Computed values

Q: What does r²SCAN give for Sn2Cr [#180] (biaxial ε_∥ = -1.5%, (0001) plane)?
A: The calculated band gap is 0.0 eV.

Q: What does r²SCAN give for Ag2ZnBr2I2 [P1]?
A: The Debye temperature (elastic) is 111.6 K.

Q: What does HISS give for Ta2CrGe3C6 [P3m1] (on the lattice of Ta2TiGe3C6)?
A: The calculated band gap is 0.0 eV.

Task: estimate the MS0 result for NiCoAl3 [#156].
Answer: formation energy from the elements -0.5 eV per atom

As measured, unstrained KCoF3 (P4/mmm) has an ordered moment of 3.33 μB (powder, for Co, neutron diffraction).
Q: What does PBEsol give for KCoF3 [P4/mmm] (-0.75% uniaxial strain along [001])?
A: The average DOS within approximately ±0.4 eV of the Fermi level is 0.696 states/eV per atom, the largest local spin magnetic moment μ_spin is 2.630 μB, the energy relative to the unstrained structure is 0.391 meV/atom and the uniaxial stress (tension positive) is -0.898 GPa.

Q: What does PBEsol give for Pb4La5 [#12]?
A: The average volume per atom is 33 Å^3/atom.

Q: What does HSE06+BSE give for ScB3N4 [#38] (Ima2 ordered phase)?
A: The electron–hole binding energy of the lowest direct excitonic state is 0.421 eV, the energy of the first bright exciton is 1.426 eV and the photon energy at which the absorption coefficient reaches 10 μm⁻¹ is 1.335 eV.

Q: What does r²SCAN give for Sr2ZrAu3Sb4 [P-4m2] (on the lattice of Sr2ZrPd3Sb4)?
A: The bulk elastic modulus is 96 GPa.

Task: estimate the MACE-MPA-0 (machine-learned potential) result for PbGeTe6 [P4/mmm] (+1.6% biaxial strain in the (110) plane).
Answer: energy relative to the unstrained structure 3.248 meV/atom and average in-plane stress (tensile positive) 0.997 GPa

Experiment gives Ti3O5 (β) a formation enthalpy of -2446.2 kJ/mol (298 K).
Q: What does MACE-MPA-0 (machine-learned potential) give for γ-Ti3O5 [C2/c]?
A: The formation energy from the elements is -3.1 eV per atom.

Task: estimate the SevenNet-0 (machine-learned potential) result for CuGeF6 [#163] (remark: without LO-TO splitting).
Answer: highest phonon wavenumber at q = 0 (without LO–TO splitting) 586 cm⁻¹

Q: What does GLLB-SC give for CdSiSbAs [#24]?
A: The directional harmonic mean hole mass ⟨1/m_h*⟩⁻¹ is 0.094 m0.

Q: What does PET-MAD-S 1.6 (machine-learned potential) give for Sc3Lu3P2As3Sb [#8]?
A: The lowest optical phonon frequency at Γ (imaginary shown as negative) is 72.53 cm⁻¹.

Task: estimate the PBEsol result for In4Mn3PdY2 [#115] (remark: doubtful: the cell is unstable against strain in DFT).
Answer: elastic constant C11 78.18 GPa, elastic constant C12 78.25 GPa, elastic constant C13 73.05 GPa, elastic constant C33 113.9 GPa and elastic constant C44 4.75 GPa

Q: What does PBE0 give for Cd2Pb3O8 [C2/m]?
A: The calculated band gap is 2.1 eV.

Q: What does HISS give for MnFe2 [#164]?
A: The magnetic moment per atom is 3.0 μB per atom.

Task: estimate the rev-vdW-DF2 result for As4Se3 [#166].
Answer: lowest optical phonon frequency at Γ (imaginary shown as negative) 36.16 cm⁻¹

Q: What does PBEsol give for Fe3Co4Ni5 [Pmm2]?
A: The longest Fe–neighbour distance in the first coordination sphere is 2.483 Å.

Q: What does PET-OMat-S (machine-learned potential) give for InGa6As4Sb3 [Cm]?
A: The average volume per atom is 27 Å^3/atom.

Q: What does r²SCAN give for Ni5CoFe [#160]?
A: The average volume per atom is 11 Å^3/atom.

Q: What does r²SCAN give for Be2Ge2P3Sb [#5]?
A: The average volume per atom is 19 Å^3/atom.

Q: What does DD-RSH-CAM give for C14H8Fe2N6O4S4 [P-1]?
A: The magnetic moment per atom is 0.1 μB per atom.

Q: What does HSE06 give for Mo4CrNb [#65]?
A: The calculated band gap is 0.0 eV.

Task: estimate the r²SCAN+rVV10 result for C3H3IN2O3 [#11].
Answer: formation energy from the elements -0.1 eV per atom

As measured, SnSe2 (P-3m1) has an optical gap of 1.21 eV (300 K, piezoreflectance).
Task: estimate the HSE06+D3(BJ) result for SnSe2 [P21/c].
Answer: calculated band gap 2.3 eV

Q: What does SevenNet-0 (machine-learned potential) give for In2TaO4 [#74] (remark: doubtful: it relaxed to a cell whose proportions differ from the given one's by over 8%; without LO-TO splitting)?
A: The highest phonon wavenumber at q = 0 (without LO–TO splitting) is 654 cm⁻¹.

Task: estimate the GW (G₀W₀@r²SCAN) result for PbN3I [P21/m].
Answer: calculated smallest valence-to-conduction band gap at the same k-point 3.613 eV and median photon energy of the optical transitions 5.842 eV

Task: estimate the MACE-MPA-0 (machine-learned potential) result for Sn2CoLi4S7 [#5].
Answer: average volume per atom 22 Å^3/atom

Task: estimate the r²SCAN result for CsLiZrF6 [P-31c].
Answer: average volume per atom 18 Å^3/atom

Q: What does MACE-MPA-0 (machine-learned potential) give for LaMg6Ca [#187]?
A: The average volume per atom is 27 Å^3/atom.

Task: estimate the HSE06 result for Hg2Zn6S6TeSe [#44] (biaxial ε_∥ = +0.8%, (001) plane).
Answer: calculated smallest valence-to-conduction band gap at the same k-point 1.644 eV, directional harmonic mean hole mass ⟨1/m_h*⟩⁻¹ 0.332 m0, energy relative to the unstrained structure 0.607 meV/atom and average in-plane stress (tensile positive) 0.594 GPa

Q: What does r²SCAN give for CdZnTeSe [#123]?
A: The average volume per atom is 24 Å^3/atom.